Calculated properties

According to PBE, tetragonal B₂Co₅Ta₃ (P4/mbm) has a lattice constant a of 8.403 Å and a unit-cell parameter c of 3.246 Å.
According to PBE, orthorhombic CdO₅Sn₂ (Cmcm) (biaxial ε∥ = -1.5%, (001) plane) has a lattice constant a of 3.920 Å, a lattice parameter b of 10.70 Å, a unit-cell parameter c of 10.99 Å, a theoretical density of 6.194 g/cm^3, an avg. NN distance rNN of 2.059 Å and a distance from cadmium to the closest atom in its first coordination shell of 2.157 Å.
According to PBE+U, cubic Eu₄MgNi (F4̄3m) has a lattice constant a of 14.77 Å.
According to PBE+U, orthorhombic Ga₂Ni₂O₉Y₂ (Pbam) has a lattice constant a of 7.143 Å, a lattice parameter b of 8.912 Å and a unit-cell parameter c of 6.035 Å.
At the PBE level, orthorhombic Pt₃Ru₅ (Pmm2) (uniaxial [100] strain of -1%) shows a lattice constant a of 2.727 Å, a lattice parameter b of 4.399 Å, a unit-cell parameter c of 9.610 Å, a theoretical density of 15.71 g/cm^3, an avg. NN distance rNN of 2.692 Å and a distance from platinum to the closest atom in its first coordination shell of 2.692 Å.
At the LDA level, rhombohedral O₈Si₃Sn (R3m) shows a lattice constant a of 5.383 Å, a unit-cell parameter c of 27.24 Å, a theoretical density of 2.412 g/cm^3 and an avg. NN distance rNN of 1.617 Å.
According to PBEsol, Ti2TaVGe2Si6 (C2) (-2% uniaxial strain along [010]) has a lattice constant a of 8.576 Å, a lattice parameter b of 8.068 Å, a unit-cell parameter c of 4.773 Å, a theoretical density of 6.450 g/cm^3, an avg. NN distance rNN of 2.525 Å and a distance from silicon to the closest atom in its first coordination shell of 2.494 Å.
According to PBE, tetragonal BeP₄Si₂Sn (I4̄) (under 4 GPa pressure) has a lattice constant a of 5.374 Å, a unit-cell parameter c of 10.29 Å, a theoretical density of 3.440 g/cm^3, an avg. NN distance rNN of 2.229 Å and a ⟨d⟩ from the Sn site to its 4 NNs of 2.583 Å.
At the PBE level, monoclinic NbO₅Ta (C2/m) (uniaxial [010] strain of -2%) shows a lattice constant a of 13.52 Å, a lattice parameter b of 7.615 Å, a unit-cell parameter c of 3.892 Å, a theoretical density of 6.026 g/cm^3, an avg. NN distance rNN of 1.915 Å and a distance from niobium to the closest atom in its first coordination shell of 1.901 Å.
According to PBE, tetragonal Ba₃OP₂Zn (P4/mmm) has a lattice constant a of 4.602 Å, a unit-cell parameter c of 10.51 Å, a theoretical density of 4.142 g/cm^3 and an avg. NN distance rNN of 2.511 Å.
According to PBE, cubic Sb (Pm3̄m) (under 0.5 GPa pressure) has a lattice constant a of 3.101 Å, a theoretical density of 6.780 g/cm^3 and an avg. NN distance rNN of 3.101 Å. In experiments on Sb (Pm-3m) at ambient pressure, a = 3.16 Å (diffraction). In experiments on Sb (hex, R-3m) at ambient pressure, the density is 6.697 g/cm³.
At the PBEsol level, orthorhombic Si₄Ti₃W (Pmm2) (biaxial ε∥ = -1%, (010) plane) shows a lattice constant a of 2.942 Å, a lattice parameter b of 8.179 Å, a unit-cell parameter c of 4.766 Å, a theoretical density of 6.367 g/cm^3, an avg. NN distance rNN of 2.612 Å and a distance from silicon to the closest atom in its first coordination shell of 2.598 Å.
At the PBE level, tetragonal O₆PbSrZr₂ (P4/mmm) (under 12 GPa pressure) shows a lattice constant a of 4.085 Å, a unit-cell parameter c of 8.176 Å, a theoretical density of 6.977 g/cm^3, an avg. NN distance rNN of 2.207 Å, a distance from zirconium to the closest atom in its first coordination shell of 2.036 Å and a longest Zr–X distance (X = first-shell neighbor) of 2.052 Å.
At the PBE level, monoclinic F₃La₂N₃Y₂ (Pm) (uniaxial [001] strain of -0.8%) shows a lattice constant a of 6.522 Å, a lattice parameter b of 3.742 Å, a unit-cell parameter c of 7.087 Å, a theoretical density of 5.334 g/cm^3, an avg. NN distance rNN of 2.331 Å and a distance from fluorine to the closest atom in its first coordination shell of 2.284 Å.
At the PBEsol level, CsBi2 (Fd-3m) shows a lattice constant a of 9.636 Å, a theoretical density of 8.180 g/cm^3 and an avg. NN distance rNN of 3.603 Å. Experimentally, it has a = 9.746 Å (C15).
At the PBE+D3(BJ) level, tetragonal AlI₂Ti₅ (I4/mmm) shows a lattice constant a of 3.912 Å, a unit-cell parameter c of 22.01 Å, a theoretical density of 5.127 g/cm^3, an avg. NN distance rNN of 2.793 Å, a distance from iodine to the closest atom in its first coordination shell of 2.872 Å and a longest I–X distance (X = first-shell neighbor) of 2.872 Å.
At the r2SCAN+D3(BJ) level, orthorhombic Se₂Si (Ibam) (biaxial ε∥ = +0.5%, (100) plane) shows a lattice constant a of 5.926 Å, a lattice parameter b of 9.720 Å, a unit-cell parameter c of 5.868 Å, a theoretical density of 3.656 g/cm^3, an avg. NN distance rNN of 2.282 Å and a distance from silicon to the closest atom in its first coordination shell of 2.282 Å. As measured, Se2Si (Ibam) has a = 5.998, b = 9.669, c = 5.851 Å (diffraction, on the paper's own axes). As measured, unstrained Se2Si (Ibam) has a density of 3.65 g/cm³.
At the PBEsol level, HfZr2Nb2N5 (Cm) shows a lattice constant a of 10.49 Å, a lattice parameter b of 3.156 Å, a unit-cell parameter c of 7.793 Å, a theoretical density of 9.141 g/cm^3, an avg. NN distance rNN of 2.191 Å and a β (conventional cell) of 119.7 degrees.
At the r2SCAN level, trigonal SSe₂TeZn₄ (P3m1) shows a lattice constant a of 4.035 Å, a unit-cell parameter c of 39.74 Å, a theoretical density of 5.148 g/cm^3, an avg. NN distance rNN of 2.435 Å, a distance from tellurium to the closest atom in its first coordination shell of 2.560 Å and a longest Te–X distance (X = first-shell neighbor) of 2.639 Å.
At the PBE level, orthorhombic FeGa₄La₂Ni (Amm2) (biaxial ε∥ = +1.2%, (001) plane) shows a lattice constant a of 4.330 Å, a lattice parameter b of 4.332 Å, a unit-cell parameter c of 17.62 Å, a theoretical density of 6.746 g/cm^3, an avg. NN distance rNN of 2.665 Å and a distance from gallium to the closest atom in its first coordination shell of 2.423 Å.
At the PBEsol level, monoclinic AlMg (P2/m) (uniaxial [001] strain of +1%) shows a lattice constant a of 5.097 Å, a lattice parameter b of 2.979 Å, a unit-cell parameter c of 7.763 Å, a theoretical density of 2.199 g/cm^3, an avg. NN distance rNN of 2.900 Å and a distance from magnesium to the closest atom in its first coordination shell of 2.934 Å.
According to PBEsol, tetragonal FeNbO₆Pb₂ (P4/mmm) has a lattice constant a of 3.952 Å, a unit-cell parameter c of 7.920 Å, a theoretical density of 8.851 g/cm^3, an avg. NN distance rNN of 2.105 Å, a distance from oxygen to the closest atom in its first coordination shell of 1.974 Å and a longest O–X distance (X = first-shell neighbor) of 1.986 Å. Measurements on PbNb0.5Fe0.5O3 (alloy, rhombohedral perovskite, R3m) find a density of 8.47 g/cm³ (ceramic, 298 K, X-ray density, X-ray diffraction).
At the PBE level, CoPt3GeSi3 (Pm) (-1.5% uniaxial strain along [100]) shows a lattice constant a of 5.421 Å, a lattice parameter b of 3.594 Å, a unit-cell parameter c of 6.027 Å, a theoretical density of 11.33 g/cm^3, an avg. NN distance rNN of 2.400 Å and a distance from germanium to the closest atom in its first coordination shell of 2.433 Å.
At the PBE level, SnGeSi6 (R3m) (at 3 GPa) shows a lattice constant a of 7.891 Å, a unit-cell parameter c of 9.634 Å, a theoretical density of 3.450 g/cm^3, an avg. NN distance rNN of 2.392 Å, a distance from germanium to the closest atom in its first coordination shell of 2.406 Å and a longest Ge–X distance (X = first-shell neighbor) of 2.558 Å.
At the PBE+D3(BJ) level, rhombohedral IMg₂P (R3m) shows a lattice constant a of 4.285 Å, a unit-cell parameter c of 21.92 Å, a theoretical density of 2.952 g/cm^3 and an avg. NN distance rNN of 2.534 Å.
According to r2SCAN+D3(BJ), orthorhombic Mo₂SSe₃ (Imm2) (biaxial ε∥ = +1%, (010) plane) has a lattice constant a of 3.302 Å, a lattice parameter b of 25.61 Å, a unit-cell parameter c of 5.719 Å, a theoretical density of 6.330 g/cm^3, an avg. NN distance rNN of 2.490 Å and a distance from sulfur to the closest atom in its first coordination shell of 2.411 Å.
According to PBE, GaVC2 (P3m1) (+2% biaxial strain in the (0001) plane) has a lattice constant a of 3.372 Å, a unit-cell parameter c of 15.65 Å, a theoretical density of 4.677 g/cm^3, an avg. NN distance rNN of 1.946 Å, a distance from vanadium to the closest atom in its first coordination shell of 1.794 Å and a longest V–X distance (X = first-shell neighbor) of 2.035 Å.
According to PBE, WMoO6 (Pmm2) (+1.5% biaxial strain in the (010) plane) has a lattice constant a of 3.848 Å, a lattice parameter b of 7.494 Å, a unit-cell parameter c of 4.101 Å, a theoretical density of 5.276 g/cm^3, an avg. NN distance rNN of 1.828 Å and a distance from molybdenum to the closest atom in its first coordination shell of 1.713 Å.
At the PBE level, rhombohedral Hf₇O₁₆Sr₂ (R3̄) (biaxial ε∥ = -1.5%, (0001) plane) shows a lattice constant a of 6.307 Å, a unit-cell parameter c of 27.08 Å, a theoretical density of 8.975 g/cm^3, an avg. NN distance rNN of 2.110 Å, a distance from hafnium to the closest atom in its first coordination shell of 2.039 Å and a longest Hf–X distance (X = first-shell neighbor) of 2.292 Å.
At the PBE level, TiFeH2 (Cmmm) (started as Cmmm) shows a lattice constant a of 6.132 Å, a lattice parameter b of 7.026 Å, a unit-cell parameter c of 2.775 Å, a theoretical density of 5.873 g/cm^3, an avg. NN distance rNN of 1.845 Å and a shortest Fe nearest-neighbor distance of 1.778 Å. As measured, TiFeH2 (phase not stated) has a density of 5.47 g/cm³.
According to PBEsol, monoclinic C₄Ta₂TiV (C2/m) has a lattice constant a of 10.12 Å, a lattice parameter b of 3.077 Å, a unit-cell parameter c of 5.328 Å, a theoretical density of 10.34 g/cm^3, an avg. NN distance rNN of 2.150 Å and a β (conventional cell) of 100.1 degrees.
According to PBEsol, orthorhombic Fe₂O₅Sr₃ (Immm) has a lattice constant a of 3.547 Å, a lattice parameter b of 3.785 Å, a unit-cell parameter c of 20.02 Å, a theoretical density of 5.616 g/cm^3, an avg. NN distance rNN of 2.088 Å and a distance from iron to the closest atom in its first coordination shell of 1.888 Å. Measurements on it find a = 3.517, b = 3.954, c = 20.917 Å (synchrotron powder X-ray diffraction, on the paper's own axes).